Calculated properties

Ga2 Mn1 N3 [Cmc2₁] was studied in r²SCAN, where its cell volume per atom equals 11.6 Å3/atom.
Within GGA-PBE, Pt6Cu2B [Fm-3m] is found to have a mass density of 16.78 g cm⁻³, a decomposition energy (negative if stable) of 21 meV/atom, an atomisation energy per atom of 5.31 eV/atom and a density of states at the Fermi level of 0.85 per eV per atom.
Within r²SCAN, Ba1 Ge1 Rh2 Sn1 [P4/nmm] is found to have a mass density of 8.30 g cm⁻³, a decomposition energy (negative if stable) of 81 meV/atom, an atomisation energy per atom of 4.67 eV/atom and a density of states at the Fermi level of 0.68 per eV per atom.
Within GW (G0W0@r2SCAN), chalcopyrite magnesium silicon phosphide (start: r²SCAN) is found to have a calculated bandgap energy of 2.34 eV. Experimentally, it has a band gap of 2.34 eV (chalcopyrite, UV-vis-NIR transmittance).
Within GGA-PBEsol, Nb3 O6 Sr1 [R32] is found to have an E_f of -2.75 eV/atom.
Within GGA-PBE, Ti5ON4 [I4/m] is found to have a mass density of 5.35 g cm⁻³, an atomisation energy per atom of 6.94 eV/atom and a density of states at the Fermi level of 0.39 per eV per atom.
Co2 Na5 O8 Os1 [C2/m] was studied in r²SCAN, where its mass density equals 5.56 g cm⁻³ and its atomisation energy per atom equals 4.34 eV/atom.
Pb2 Y1 [Cmcm] was studied in r²SCAN, where its total magnetic moment per atom equals 0.00 μ_B/atom.
La3 O7 Ti2 [I4/mmm] was studied in r²SCAN, where its maximum local magnetic moment equals 0.43 μB, its magnetisation μ_0M equals 0.00 T, its unsigned degree of spin polarisation at E_F equals 0.0 % and its magnetic energy difference ΔE = E_other − E_FM (lowest-energy other order) equals -20 meV per magnetic atom.
Within r²SCAN, Nb2Rh6B [P4/mmm] is found to have an E_f of -0.50 eV/atom.
Ba3Er4O9 [R32] was studied in r²SCAN, where its mass density equals 7.69 g cm⁻³.
L21 LaAg₂In was studied in r²SCAN, where its shear modulus G equals 20 GPa and its Young's modulus E equals 55 GPa.